Simulation summary

evGW0@PBEsol gives rhombohedral Ca$_2$NBr (R3m, rhombohedral) a theoretical smallest direct gap of 3.614 eV. PET-OMat-S (machine-learned potential) predicts that trigonal ZrTi$_2$Ni$_3$Si$_3$ (P3m1, trigonal) (remark: without LO-TO splitting) has a maximum zone-center phonon frequency (no LO-TO splitting) of 351 cm⁻¹. r2SCAN+D3(BJ) predicts that trigonal As$_5$P$_3$ (P3m1, trigonal) (+3% uniaxial strain parallel to [11$\bar{2}$0]) has a length of lattice vector a of 6.962 Å, a c lattice constant of 4.401 Å, a density ρ of 4.128 g cm⁻³, an average nearest-neighbor distance ⟨d$_{NN}$⟩ of 2.381 Å, a minimum first-shell coordination distance d$_{min}$ of As of 2.360 Å and a first-shell As bond distance (max.) of 2.490 Å. DFT-PBEsol gives tetragonal RuRh$_3$Al$_4$ (P4/mmm, tetragonal) (in the unit cell of RuCo$_3$Al$_4$) (remark: without LO-TO splitting) a maximum zone-center phonon frequency (no LO-TO splitting) of 486 cm⁻¹. SevenNet-l3i5 (machine-learned potential) gives Ti3Ir2CuGaAl2 (Amm2) a heat of formation of -0.70 eV/atom. DFT (LDA) gives tetragonal NbTa$_4$ (I4/mmm, tetragonal) a theoretical bandgap energy of 0.00 eV. vdW-DF3-opt1 gives WPtAu (I4mm) (on the lattice of WPtNi) a theoretical bandgap energy of 0.00 eV. DFT-HSE06 gives Pt2AgGa2 (P-3m1) a lowest ω$_{opt}$(Γ) (< 0 if imaginary) of 70.21 cm⁻¹. DFT-r2SCAN gives orthorhombic WSi$_2$C$_3$ (Imm2, orthorhombic) (+1.5% uniaxial strain parallel to [001]) (remark: without LO-TO splitting) a maximum zone-center phonon frequency (no LO-TO splitting) of 771 cm⁻¹. r2SCAN+D3(BJ)-ATM predicts that orthorhombic Al$_4$CO$_4$ (Cmc2$_1$, orthorhombic) ((001) plane strained biaxially by +1%) (remark: without LO-TO splitting) has a maximum zone-center phonon frequency (no LO-TO splitting) of 913 cm⁻¹. MACE-MPA-0 (machine-learned potential) gives trigonal Ta$_2$Nb$_3$HfC$_6$ (P3m1, trigonal) (remark: without LO-TO splitting) a maximum zone-center phonon frequency (no LO-TO splitting) of 685 cm⁻¹. SevenNet-0 (machine-learned potential) predicts that orthorhombic La$_2$In$_2$O$_2$Se$_3$S (Pmc2$_1$, orthorhombic) (remark: without LO-TO splitting) has a maximum zone-center phonon frequency (no LO-TO splitting) of 476 cm⁻¹. DFT (LDA) predicts that triclinic AsSBr (P$\bar{1}$, triclinic) (at 2 gigapascals) has a lowest ω$_{opt}$(Γ) (< 0 if imaginary) of 80.24 cm⁻¹. DFT-PBEsol predicts that tetragonal SiS$_2$ (+1% uniaxial strain parallel to [100]) has an average volume per atom of 21.8 Å3/atom. Measurements on unstrained SiS2 (I-42d) find a volume of 21.34 Å³/atom (diffraction). rVV10 predicts that tetragonal GeTe (I4/m, tetragonal) has a lowest ω$_{opt}$(Γ) (< 0 if imaginary) of 30.01 cm⁻¹. r2SCAN+rVV10 predicts that Zr2CoNi (P21/m) (-0.5% biaxial strain in the (001) plane) has an average volume per atom of 16.0 Å3/atom. evGW@r2SCAN gives hexagonal AuAlS$_2$ (P6$_3$/mmc, hexagonal) a theoretical bandgap energy of 2.80 eV. DFT-HSE06 predicts that tetragonal Mn$_2$PdGe (P4/mmm, tetragonal) has a theoretical bandgap energy of 0.00 eV. DFT-HSE06 predicts that BaPt2As (I-42d) (-3% uniaxial strain along [110]) has an average volume per atom of 27.5 Å3/atom. DFT-HSE06 gives trigonal In$_5$AlN$_3$P$_3$ (P3m1, trigonal) a DOS within ~0.4 eV of E$_F$ of 0.038 states/eV per atom, a Hill-averaged shear modulus G$_H$ of 41.71 GPa, an E$_{VRH}$ of 109.4 GPa, an elastic stiffness constant C$_{11}$ of 151.6 GPa, an elastic stiffness constant C$_{12}$ of 66.82 GPa and an elastic stiffness constant C$_{13}$ of 61.55 GPa. DFT-r2SCAN gives monoclinic Hf$_2$ZrIr$_6$Pt$_3$ (C2/m, monoclinic) (+1.5% biaxial (001) strain at constant perpendicular cell length) a theoretical bandgap energy of 0.00 eV. DFT-r2SCAN predicts that tetragonal Rh$_4$IrAl$_5$ (P4/mmm, tetragonal) has a DOS within ~0.2 eV of E$_F$ of 0.222 states/eV per atom. DFT-r2SCAN gives orthorhombic TaMoW$_6$ (Cmmm, orthorhombic) a heat of formation of -0.05 eV/atom. HISS gives rhombohedral In$_2$Ga$_3$Al$_2$P$_7$ (R3m, rhombohedral) (in the unit cell of In$_2$Ga$_3$Al$_2$As$_7$) a theoretical smallest direct gap of 1.673 eV. DFT-r2SCAN gives triclinic BaB$_2$ZrS$_3$O$_3$ (P1, triclinic) an average volume per atom of 17.8 Å3/atom. DFT-PBEsol gives Ca2Pd4SiGeSb2 (Amm2) a heat of formation of -0.75 eV/atom. N12 predicts that Hf$_2$PbC MAX phase ((0001) plane strained biaxially by -0.75%) has a DOS within ~0.2 eV of E$_F$ of 0.402 states/eV per atom, an E$_{strain}$ of 1.864 meV atom⁻¹ and an average in-plane stress (tensile positive) of -2.072 GPa. DFT-PBEsol gives trigonal MoGaN$_2$ (P3m1, trigonal) an elastic stiffness constant C$_{13}$ of 153.0 GPa, an elastic stiffness constant C$_{33}$ of 521.8 GPa, an elastic stiffness constant C$_{44}$ of 59.84 GPa, an isotropically averaged Drude plasma energy of 3.987 eV, an ω$_p$ (basal plane) of 3.370 eV and a Drude plasma energy ħω_p along the c axis of 4.997 eV. DFT-r2SCAN gives orthorhombic Nb$_3$B$_4$ (Immm, orthorhombic) an average volume per atom of 10.5 Å3/atom. As measured, it has a volume of 10.97 Å³/atom (diffraction). DFT-PBEsol gives IrNi5 (Cmmm) (-1.5% biaxial strain in the (010) plane) a lowest ω$_{opt}$(Γ) (< 0 if imaginary) of 154.2 cm⁻¹. PET-MAD-S 1.6 (machine-learned potential) gives trigonal HgZn$_3$S$_3$Te (P3m1, trigonal) a Hill-averaged shear modulus G$_H$ of 23.50 GPa, an E$_{VRH}$ of 62.45 GPa, an elastic stiffness constant C$_{11}$ of 90.01 GPa, an elastic stiffness constant C$_{12}$ of 45.57 GPa, an elastic stiffness constant C$_{13}$ of 39.98 GPa and an elastic stiffness constant C$_{33}$ of 117.6 GPa. PET-OMat-S (machine-learned potential) gives tetragonal Ta$_2$Nb (P4/nmm, tetragonal) an elastic stiffness constant C$_{44}$ of 6.05 GPa, a Poisson's ratio (Voigt–Reuss–Hill average) of 0.457, a longitudinal acoustic velocity (polycrystalline average) of 3.830 km s⁻¹, a polycrystalline transverse sound velocity of 1.080 km s⁻¹ and a θ$_D$ from elastic constants of 139.2 K.